Q: What does HSE06 hybrid DFT give for ScZr2Au3Al3 in Amm2, #38 (+2% (001) biaxial strain, out-of-plane dimension fixed)?
A: The density of states within about 0.2 eV of the Fermi level is 0.333 states/eV per atom, the energy relative to the unstrained cell is 13.44 meV/atom and the mean in-plane stress, positive in tension is 5.534 GPa.

Q: What does DFT-LDA give for Ta7Cu6 in R-3m, #166?
A: The density of states within about 0.4 eV of the Fermi level is 0.771 states/eV per atom.

Task: estimate the SCAN0 result for BeAg2SiTe4 in I-42m, #121.
Answer: computed band gap 1.69 eV

Q: What does r2SCAN meta-GGA give for PdNiInSn in P4mm, #99?
A: The formation energy is -0.19 eV/atom.

Task: estimate the r2SCAN meta-GGA result for LiZn2GaS4 in I-42m, #121 (-1.6% isotropic strain within the (100) plane).
Answer: energy relative to the unstrained cell 2.758 meV/atom and mean in-plane stress, positive in tension -1.404 GPa

Task: estimate the DFT (PBEsol) result for Sr2TaNO3 in Immm, #71 (at 2 GPa) (remark: doubtful).
Answer: electron effective mass 0.23 m_e

Task: estimate the HSE06+D3(BJ) result for V2Se5 in P21/m, #11.
Answer: magnetic moment 0.18 μB/atom

Q: What does optPBE-vdW give for Ni2BiSbAs2 in P21, #4 (constrained to the Pt2BiSbAs2 lattice)?
A: The density of states within about 0.4 eV of the Fermi level is 0.587 states/eV per atom.

Q: What does DFT (PBEsol) give for ZnO in P3m1, #156?
A: The volume is 11.8 Å³/atom.
Experimentally, ZnO (P63mc) has a volume of 11.90 Å³/atom (298 K, diffraction).

Q: What does HSE06 hybrid DFT give for Sr2HgAsSb in Cmc21, #36?
A: The computed band gap is 0.46 eV.

Q: What does SevenNet-l3i5 (machine-learned potential) give for TaRhCu2 in Pmmn, #59?
A: The shear modulus (Hill average) is 55.34 GPa, the Young's modulus (Hill average) is 151.0 GPa, the Poisson's ratio (Hill average) is 0.364, the longitudinal speed of sound in a polycrystal is 4.587 km/s, the transverse speed of sound in a polycrystal is 2.118 km/s and the elastic Debye temperature is 296.0 K.

Q: What does PET-MAD-S 1.6 (machine-learned potential) give for Sc2CuAgO4 in C2/m, #12?
A: The volume is 13.2 Å³/atom.

Task: estimate the MACE-MPA-0 (machine-learned potential) result for WCr2PtC in P4/mmm.
Answer: bulk modulus 275 GPa

Task: estimate the r²SCAN+rVV10 result for Hf3Nb2Se9Te in P3m1 (on the lattice of Hf3V2Se9Te).
Answer: mean distance to the nearest neighbour 2.652 Å and mean distance from the Nb site to its 6 nearest neighbours 2.673 Å

Q: What does GW (G0W0 from r²SCAN) give for Ga8Se5S3 in P3m1 (at 0.5 GPa)?
A: The computed smallest direct gap is 2.354 eV.

Q: What does HSE06+D3 give for C4H16B5NO11 in P1, #1 (+0.75% isotropic strain within the (001) plane)?
A: The volume is 9.3 Å³/atom.
In experiments on unstrained C4H16B5NO11 (P1), the volume is 9.50 Å³/atom (120 K, diffraction).

Task: estimate the HSE06+D3 result for In3GaTe2Se2 in R3m, #160 (-2.4% isotropic strain within the (0001) plane).
Answer: computed smallest direct gap 0.884 eV, energy relative to the unstrained cell 8.818 meV/atom and mean in-plane stress, positive in tension -1.938 GPa

Q: What does rVV10 give for alpha-SnO (under uniaxial strain of -1.2% in the [110] direction)?
A: The volume is 18.6 Å³/atom.
When unstrained SnO (P4/nmm) is measured, the volume is 17.48 Å³/atom (diffraction).

Task: estimate the r2SCAN meta-GGA result for In3Y4BN8 in P3m1, #156 (at 5 GPa).
Answer: volume 15.4 Å³/atom

Task: estimate the HSE06 hybrid DFT result for Nb2Sn3Ge in Fdd2.
Answer: volume 21.1 Å³/atom

Task: estimate the r2SCAN meta-GGA result for Fe3Ni2 in P-3m1, #164.
Answer: volume 12.8 Å³/atom

Task: estimate the r2SCAN meta-GGA result for CoInNi4 in Pm, #6.
Answer: density of states within about 0.2 eV of the Fermi level 0.953 states/eV per atom, spin polarisation near the Fermi level -63.30 % and largest spin moment on one atom 1.869 μB

Q: What does SCAN give for HgZn5Se2Te4 in P3m1 (remark: doubtful: it includes the strain energy of another functional's geometry)?
A: The formation energy is -0.47 eV/atom.

Q: What does HSEsol give for Fe3Al in Fm-3m, #225 (under uniaxial strain of +1.5% in the [110] direction)?
A: The density of states within about 0.2 eV of the Fermi level is 0.355 states/eV per atom, the spin polarisation near the Fermi level is -32.24 % and the largest spin moment on one atom is 2.881 μB.
When unstrained Fe3Al (D03, Fm-3m) is measured, the ordered moment is 1.46 μB (for Fe, 298 K, A site, neutron diffraction).